Simulation summary

DFT-LDA predicts that Hf3Zr5N8 (P3m1) has a formation energy of -2.2 eV/atom.
DFT-LDA predicts that Sn4SSe6Te (Pm) (remark: doubtful: it includes the strain energy of another functional's geometry) has a formation energy of -0.3 eV/atom.
vdW-DF-cx gives ordered Cd0.5Mg0.5S0.5Se0.5 (#156) a formation energy of -1.0 eV/atom.
GFN1-xTB (tight binding) gives r-BN (R3m) a minimum optical phonon frequency ω_min at the Γ point (imaginary modes negative) of 635.3 cm-1.
PET-MAD-S 1.6 (machine-learned potential) predicts that Ga2AlAs2P (#119) (remark: without LO-TO splitting) has a highest optical phonon frequency at Γ of 386 cm-1.
DFT (PBE) gives Hf2S (#194) (pressurized to 4 GPa) a ΔV/V of -2.804 %.
r2SCAN meta-GGA gives HgBiO2 (#12) (remark: doubtful) a directionally averaged hole effective mass (harmonic mean) of 0.701 m0.
PBE+D3(BJ) gives Hf2ZrSnS8 (#10) an atomic volume of 22 Å3/atom.
DFT (PBEsol) predicts that B2NP (R3m) has a minimum optical phonon frequency ω_min at the Γ point (imaginary modes negative) of 289.1 cm-1.
optB88-vdW gives SrVSb2 (#139) (in the SrVBi2 lattice) a density of states within about 0.2 eV of the Fermi energy of 0.642 states/eV per atom and a max. atomic spin moment ms of 2.473 Bohr magnetons.
DFT (PBE) gives a 2D sheet of NbSTe (in the PtSTe lattice) a density of states within about 0.2 eV of the Fermi energy of 1.193 states/eV per atom.
SevenNet-0 (machine-learned potential) predicts that NbZr2O6 (#139) has an atomic volume of 11 Å3/atom.
DFT-LDA predicts that Li2N2S3O3 (#5) (-1% [100] uniaxial strain) (remark: doubtful: the gap is so narrow that the bands may be inverted) has a directionally averaged hole effective mass (harmonic mean) of 1.616 m0.
GW (G0W0@PBE) predicts that B3N2P (Imm2) has a calculated VBM–CBM gap of 1.8 eV.
PET-OMat-S (machine-learned potential) gives Ni2CuSn (#221) a formation energy of 0.0 eV/atom.
LDA (VWN) gives Co3Pt2Ni3 (P-4m2) a net spin moment of 0.9 μB/atom.
DFT (PBEsol) predicts that a 2D sheet of CrBr3 (under an in-plane biaxial strain of +0.5%) has a calculated VBM–CBM gap of 1.4 eV.
r2SCAN meta-GGA gives ordered W0.5Mo0.5Si2 (#67) a density of states within about 0.4 eV of the Fermi energy of 0.091 states/eV per atom.
MACE-MPA-0 (machine-learned potential) gives BC8 Si a S-wave velocity of the polycrystalline material of 4.441 km s⁻¹ and an elastic Debye temperature θD of 553.0 K. In the lab, it shows a Debye temperature of 517 K (polycrystal, calorimetric, low-temperature heat capacity). In the lab, Si (Fd-3m) shows a transverse speed of sound of 5.34 km/s.
PBE+U predicts that K3Mn2O4 (#70) has an atomic volume of 17 Å3/atom.
Stillinger-Weber (force field) predicts that a 2D sheet of MoTe2 (uniaxial strain εyy = +0.8%, y in-plane and ⊥ shortest lattice vector) has a ΔE vs. the undeformed cell of 0.587 meV per atom and a σ2D (uniaxial, tensile positive) of 0.637 N/m.
DFT (PBE) predicts that LaScBiAlO6 (#146) (-2.4% [1-100] uniaxial strain) has a unit-cell parameter c of 13.98 angstrom, a ρ of 6.457 g cm⁻³, a mean NN distance of 2.035 angstrom, a shortest Sc nearest-neighbour distance of 2.081 angstrom, a maximum distance from Sc to its first-shell neighbors of 2.234 angstrom and a mean strain normal to the load axis of 0.754 %.
DFT (PBEsol) gives Nb6CN2 (#149) a formation energy of -0.9 eV/atom.
DFT (PBEsol) gives NbP (#225) a formation energy of -0.7 eV/atom.